- orthorhombic MgZn2O3 (Imm2, No. 44): HSE06@PBE computed minimum vertical band gap 3.265 eV; vs expt.: MgZn2O3 (alloy, P63mc): band gap = 3.99 eV (film, optical transmission)
- trigonal InAlPAs (P3m1, No. 156): DFT (LDA) computed minimum vertical band gap 1.164 eV
- LuGa2AlS6 (R3): DFT-PBEsol computed minimum vertical band gap 1.338 eV
- trigonal ScIn2GaN4 (P3m1, No. 156), at 7.5 GPa: DFT-HSE06 computed minimum vertical band gap 2.042 eV
- rhombohedral MgZnO2 (R-3m, No. 166), +2% uniaxial strain along [0001]: PBEsol+D3 computed minimum vertical band gap 2.301 eV; vs expt.: MgZnO2 (alloy, P63mc): band gap = 4.5 eV (film)
- In3GaTe4, sheet, -3% biaxial strain in its plane: GLLB-SC computed minimum vertical band gap 2.184 eV
- rhombohedral Sc2LuAlO6 (R3, No. 146), on the lattice of Sc2BiAlO6: DFT-HSE06 computed minimum vertical band gap 6.238 eV
- In3GaSe4 (P3m1): DFT (LDA) (remark: doubtful: the gap is so narrow that the bands may be crossed or inverted) computed minimum vertical band gap 0.122 eV
- hexagonal LiSrP (P-62m, No. 189): HSE06@PBE computed minimum vertical band gap 2.164 eV
- rock salt CaO: DFT-PBE computed minimum vertical band gap 4.345 eV; vs expt.: smallest direct gap = 7.08 eV (assigned to Γ though others put the least direct gap at X, at an unstated temperature)
- monoclinic Si5GeN8 (Cc, No. 9), +6.75% shear strain between [001] and [010]: PBE+D3(BJ) computed minimum vertical band gap 4.207 eV
- M-type LuTaO4 (C2/c, No. 15), at 5 GPa: HSE06@PBE computed minimum vertical band gap 6.161 eV
- rhombohedral Bi2Sb2S3Se3 (R3m, No. 160), at 2 GPa: HSE03 computed minimum vertical band gap 0.435 eV
- rhombohedral Cd2Zn5STe6 (R3m, No. 160): DFT-PBE computed minimum vertical band gap 0.229 eV
- ScGaN2 (C2/m), on the lattice of ScAlN2: DFT-PBE computed minimum vertical band gap 1.875 eV
- ZnSnN2 (R-3m), on the lattice of ZnGeN2: PBE0@PBE computed minimum vertical band gap 3.403 eV